First-principles data

Bi2Fe4O9 (Pbam) by r2SCAN+D4 => cell volume per atom 13.4 Å3/atom; vs experiment: volume = 13.34 Å³/atom (diffraction)
tetragonal Cr5Si3 by r2SCAN+D4 => cell volume per atom 12.0 Å3/atom; vs experiment: volume = 12.18 Å³/atom (diffraction)
CuPbAsS3 (Pmn21, no. 31) by HSEsol => calculated min. direct gap 1.65 eV; vs experiment: band gap = 1.31 eV (orthorhombic)
α-AlO2H by r²SCAN => incompressibility 157 GPa; vs experiment: bulk modulus = 145.3 GPa (ultrasonics by Haussühl)
MnLiPO4 (Pnma, no. 62) by HSE06+D3 (remark: D3 may have made this false) => Mn spin magnetic moment ms 4.23 Bohr magnetons; vs experiment: ordered moment = 5.2 μB (olivine, for Mn, neutron diffraction)
scheelite-type MoBaO4 (I41/a, no. 88) by BLYP => static εr 10.6; vs experiment: static permittivity = 9.3 (ceramic, microwave frequency)
red lead (Pb3O4), r2SCAN-optimized structure by an optimally tuned hybrid with spin-orbit coupling => calculated min. direct gap 2.39 eV
ScCu2 intermetallic (I4/mmm, no. 139) by optB86b-vdW => a-axis lattice constant 3.284 Å, lattice constant c 8.275 Å
delafossite CuFeO2 (R-3m) by LDA (remark: without LO-TO splitting) => highest-frequency Γ mode without LO–TO splitting 705 cm-1; vs experiment: highest zone-centre phonon = 692.3 cm⁻¹ (rhombohedral delafossite, single crystal, Raman spectroscopy)
CoSb3 (Im-3) by LAK => cell volume per atom 24.7 Å3/atom; vs experiment: volume = 23.69 Å³/atom (diffraction)
1T-CrTe2 (P-3m1, no. 164) by revPBE+D3 (remark: D3 may have made this false) => cell volume per atom 23.2 Å3/atom
ZnCo2O4 (Fd-3m) by PBEsol => E_f -1.27 eV per atom